First-principles data

Calculations on In4BSb5 (Imm2) (+1% biaxial strain parallel to (001)) with PBEsol yield a lowest ω_opt(Γ) (< 0 if imaginary) of 33.58 cm^-1.

With PBEsol, we obtain for CuIn2AsSe2 (I-4m2) (+1.5% biaxial strain in the (001) plane) an E_strained − E_unstrained of 2.181 meV atom⁻¹ and an avg. in-plane stress (+ = tension) of 0.941 GPa.

Calculations on MgIn2GeO6 (R3) with PBEsol yield an E_form of -1.90 eV per atom.

With GFN1-xTB (tight binding), we obtain for wurtzite AlAs a mean atomic volume of 21.7 A^3/atom. In the lab, AlAs (F-43m) shows a volume of 22.67 Å³/atom (diffraction).

With PET-OMAD-S (machine-learned potential), we obtain for Hg2Zn2Se3Te (Pm) (remark: without LO-TO splitting) a highest-frequency Γ mode without LO–TO splitting of 207 cm^-1.

Calculations on Ca2Sb2O7 (C2/m) with SevenNet-0 (machine-learned potential) (remark: without LO-TO splitting) yield a highest-frequency Γ mode without LO–TO splitting of 795 cm^-1.

With PBEsol+D3, we obtain for In2Sb2Te5Se (Pm) a D(E) averaged from about 0.4 eV below to about 0.4 eV above EF of 0.235 states/eV per atom.

Calculations on Ta2CrIr (P4/mmm) (-3.6% biaxial strain parallel to (001)) with PBEsol yield a D(E) averaged from about 0.2 eV below to about 0.2 eV above EF of 0.641 states/eV per atom, an average Fermi velocity of 3.578 10⁵ m/s, an E_strained − E_unstrained of 25.98 meV atom⁻¹ and an avg. in-plane stress (+ = tension) of -8.880 GPa.

Calculations on TiZr3Mo2C3 (P3m1) with MACE-MPA-0 (machine-learned potential) yield an E_form of -0.44 eV per atom.

Calculations on In2Ga2AlP5 (Imm2) with r2SCAN yield an εs of 11.6.

Calculations on Ni6Zn2C (Fm-3m) with PET-OMat-S (machine-learned potential) yield a GH of 76.87 GPa, a VRH Young's modulus of 201.8 GPa, a C11 of 258.6 GPa, a C12 of 139.8 GPa, a C44 of 91.38 GPa and a Poisson's ratio (Hill) of 0.312.

Calculations on ellisite (Tl3AsS3) with PBEsol (remark: without LO-TO splitting) yield a highest-frequency Γ mode without LO–TO splitting of 342 cm^-1. Experiment gives it a highest zone-centre phonon of 357 cm⁻¹ (powder, 77 K, infrared absorption).

With rSCAN, we obtain for YPt3P (P4mm) a D(E) averaged from about 0.2 eV below to about 0.2 eV above EF of 0.448 states/eV per atom.

With MACE-MPA-0 (machine-learned potential), we obtain for LaInS2 (R-3m) an incompressibility of 34 GPa.

Calculations on Cd4SeTe3 (Pm) (-1% biaxial strain parallel to (001)) with bond-order (force field) yield an E_strained − E_unstrained of 1.435 meV atom⁻¹ and an avg. in-plane stress (+ = tension) of -0.711 GPa.

With r²SCAN+rVV10, we obtain for Mn2CoAl (F-43m) (remark: doubtful: the run may have ended in a false, metastable or unconverged electronic or spin state) a mean atomic volume of 12.8 A^3/atom.